Computed values

IrCu4Ag (P3m1), +2% uniaxial strain along [11-20]
functional: HISS
ΔE vs. the undeformed cell: 1.507 meV atom⁻¹
uniaxial stress σ (positive in tension): 2.627 GPa

monoclinic GaInAl₂N₄ (C2/m, monoclinic), -0.75% uniaxial strain along [001]
functional: DFT-PBEsol
V/N: 9.6 Å3/atom

MgZn$_{5}$Se$_{6}$ (P3m1, trigonal)
functional: PBE0@PBE
calculated energy band gap: 3.20 eV

SrMgSn2Se4 (Cmmm), +3% biaxial strain in the (100) plane
functional: DFT-r2SCAN
remark: doubtful
refractive index n (λ = 589 nm): 4.043
k at 589 nm: 2.335

ScNi$_{3}$Ga$_{2}$ (P6$_{3}$/mmc, hexagonal), uniaxial strain ε = -1% along [0001]
functional: PET-OMat-S (machine-learned potential)
ΔE vs. the undeformed cell: 0.618 meV atom⁻¹
uniaxial stress σ (positive in tension): -1.462 GPa

CaTi2O4-type magnesium aluminum oxide
functional: DFT-PBEsol
a: 2.782 angstrom
b: 9.192 angstrom
cell length c: 9.382 angstrom
mass density: 3.938 g cm⁻³
average nearest-neighbor distance: 1.904 angstrom
lab value: a = 2.79, b = 9.213, c = 9.397 Å (single crystal, single-crystal X-ray diffraction, on the paper's own axes); MgAl2O4 (spinel, Fd-3m): density = 3.55 g/cm³ (given as specific gravity)

Nb$_{3}$Ru$_{4}$Sn (R$\bar{3}$m, rhombohedral)
functional: PET-MAD-S 1.6 (machine-learned potential)
E$_{form}$: -0.28 eV per atom

Ta$_{5}$Nb (P$\bar{3}$m1, trigonal), uniaxial strain ε = -0.75% along [0001]
functional: DFT-PBEsol
average DOS within approximately ±0.2 eV of the Fermi level: 1.263 states/eV per atom
ΔE vs. the undeformed cell: 0.613 meV atom⁻¹
uniaxial stress σ (positive in tension): -1.459 GPa

Sn2TiO4 (P42/mbc), +1.5% biaxial strain in the (001) plane
functional: DFT-r2SCAN
(001) out-of-plane strain: -0.552 %

LaY$_{3}$Zn$_{3}$Ga (R$\bar{3}$m, rhombohedral), R$\bar{3}$m-ordered, unlike-pair fraction 25%
functional: DFT-PBEsol
E$_{form}$: -0.40 eV per atom

hcp ruthenium metal
functional: DFT-PBEsol
lowest optical-branch frequency at the BZ center (negative for an imaginary mode): 201.7 cm-1

NbIr$_{2}$Al (Fm$\bar{3}$m, cubic)
functional: DFT-PBEsol
lowest optical-branch frequency at the BZ center (negative for an imaginary mode): -114.1 cm-1